Calculated properties

DFT (PBEsol) gives Mn<sub>2</sub>GaSi (space group P4/mmm) a lowest zone-centre optic mode frequency (negative when imaginary) of 139.4 1/cm. DFT (PBEsol) gives Al<sub>2</sub>CO (space group I-42d) a CBM effective mass of 0.37 m_e. DFT (PBEsol) gives La7In (space group Fm-3m) a Poisson's ratio (Hill) of 0.253, a v<sub>L</sub> (polycrystal) of 2.957 km s⁻¹, a transverse wave speed c<sub>T</sub> in a polycrystalline solid of 1.701 km s⁻¹ and a θ<sub>D</sub> from elastic constants of 177.8 K. PET-OMAD-S+D3(BJ) (machine-learned potential) gives BeZn<sub>4</sub>S<sub>5</sub> (space group I-4m2) a bulk elastic modulus of 85 GPa. DD-RSH-CAM+SOC gives Rb<sub>2</sub>CdF<sub>2</sub>Cl<sub>2</sub> (space group I4/mmm) a calculated direct band gap of 8.077 eV. r²SCAN+D3(BJ) predicts that ε-InSe (+0.5% uniaxial strain along [11-20]) has an average volume per atom of 29.6 Å³ per atom. GAM gives MgHg<sub>4</sub>SeTe<sub>4</sub> (space group Imm2) a bulk elastic modulus of 28 GPa. MACE-MPA-0 (machine-learned potential) predicts that TiVAs (space group P4/nmm) has a c<sub>44</sub> of 34.12 GPa, a Poisson's ratio (Hill) of 0.325, a v<sub>L</sub> (polycrystal) of 5.579 km s⁻¹, a transverse wave speed c<sub>T</sub> in a polycrystalline solid of 2.839 km s⁻¹ and a θ<sub>D</sub> from elastic constants of 380.6 K. DFT (PBEsol) gives YSn (space group Cmcm) an average volume per atom of 26.6 Å³ per atom. PET-MAD-S 1.6 (machine-learned potential) gives Hf<sub>8</sub>Rh<sub>2</sub>AgAu (space group I4/mmm) (-3% biaxial strain in the (110) plane) (remark: without LO-TO splitting) a highest Γ-point phonon frequency of 175 1/cm. MS2 gives AlBNAs (space group R3m) (-2% biaxial strain in the (11-20) plane) a total energy per atom referenced to zero strain of 12.67 meV atom⁻¹ and an average in-plane normal stress (+ tensile, − compressive) of -8.352 GPa. r²SCAN+D3(BJ) predicts that Cu<sub>2</sub>SnSiO<sub>6</sub> (space group Pmm2) (remark: not the ground state) has a CBM effective mass of 1.55 m_e. r2SCAN meta-GGA predicts that Sr<sub>2</sub>CuNi<sub>2</sub> (space group Immm) has a density of electronic states g(E) within roughly 0.2 eV on either side of the Fermi level of 0.443 states/eV per atom, a directionally averaged bare plasma frequency of 3.469 eV and a direction-averaged ρλ of 20.84 10⁻¹⁶ Ω m². DFT (PBEsol) predicts that In2Ga2AsSb3 (space group P-4m2) (on the lattice of In2Al2AsSb3) (remark: without LO-TO splitting) has a highest Γ-point phonon frequency of 213 1/cm. MACE-MPA-0 (machine-learned potential) gives Ba<sub>2</sub>AgO<sub>3</sub> (space group Immm) (remark: without LO-TO splitting) a highest Γ-point phonon frequency of 442 1/cm. vdW-DF-cx gives Mg<sub>3</sub>Ir<sub>2</sub>RhSn<sub>3</sub> (space group P-62m) an E<sub>f</sub> of -0.37 eV/atom. B3LYP predicts that Sr<sub>2</sub>Sn<sub>3</sub>O<sub>8</sub> (space group C2/m) has a calculated bandgap of 4.23 eV. HSE06 hybrid DFT predicts that Ti<sub>4</sub>GeSi<sub>7</sub> (space group P4mm) (on the lattice of W4GeSi7) has a calculated bandgap of 0.00 eV. r2SCAN meta-GGA predicts that TaRuFe<sub>4</sub> (space group F-43m) (remark: doubtful; without LO-TO splitting) has a highest Γ-point phonon frequency of 443 1/cm. GW (G0W0 from HSE06) predicts that Hg3ZnSTe3 (space group R3m) has a calculated bandgap of 0.59 eV. HSE06 hybrid DFT predicts that BaMg<sub>2</sub>Se<sub>2</sub>S (space group Imm2) has a calculated bandgap of 2.60 eV. DFT-LDA predicts that Nb10MnRe (space group I4/mmm) has a density of electronic states g(E) within roughly 0.4 eV on either side of the Fermi level of 0.917 states/eV per atom. DFT (PBEsol) gives Zr<sub>3</sub>Sn (space group Pmmn) a density of electronic states g(E) within roughly 0.2 eV on either side of the Fermi level of 0.847 states/eV per atom. DFT-LDA gives In<sub>2</sub>NAs (space group P-4m2) (-1.6% biaxial strain in the (001) plane) an average volume per atom of 20.5 Å³ per atom. TPSSh gives AgBS<sub>2</sub> (space group I-42d) a calculated bandgap of 2.74 eV. GFN1-xTB (tight binding) predicts that PtS<sub>2</sub> (space group R-3m) (-1.2% biaxial strain in the (0001) plane) (remark: doubtful: it relaxed to a cell whose proportions differ from the given one's by over 8%) has a total energy per atom referenced to zero strain of 1.688 meV atom⁻¹ and an average in-plane normal stress (+ tensile, − compressive) of -1.318 GPa. B1WC gives RbKO<sub>2</sub> (space group C2/c) (+0.75% uniaxial strain along [001]) a calculated direct band gap of 3.685 eV. B3PW91 predicts that Zn2SnSiSb2P2 (space group P1) has a calculated bandgap of 1.63 eV. r2SCAN meta-GGA gives VNbGe4 (space group No. 12) an E<sub>f</sub> of -0.15 eV/atom. HSE06 hybrid DFT predicts that CsKAsH (space group P3m1) has a calculated bandgap of 1.47 eV. r2SCAN meta-GGA predicts that Al<sub>4</sub>CO<sub>4</sub> (space group Cmc2<sub>1</sub>) (+1% biaxial strain in the (001) plane) has an average volume per atom of 12.5 Å³ per atom. In experiments on unstrained Al4CO4 (Cmc21), the volume is 12.46 Å³/atom (diffraction). r2SCAN meta-GGA gives TiPtGe (space group P-6m2) an average volume per atom of 15.3 Å³ per atom.